{"formula": "γ-AgI", "xc": "DFT-PBEsol", "remark": "without LO-TO splitting", "highest optical phonon frequency at Γ [1/cm]": 107, "experiment": "AgI (P63mc): highest zone-centre phonon = 112 cm⁻¹ (nanostructure, Raman scattering)"}
{"formula": "Ta₂RuFe", "sg": "P4/mmm", "case": "on the lattice of V2RuFe", "xc": "RPBE", "mean density of states in a window of roughly ±0.2 eV centred on EF [states/eV per atom]": 0.687, "avg. Fermi velocity vF [10⁵ m/s]": 4.232, "DOS spin polarization near EF [%]": 41.39, "highest spin moment of any atom [μ_B]": 1.147}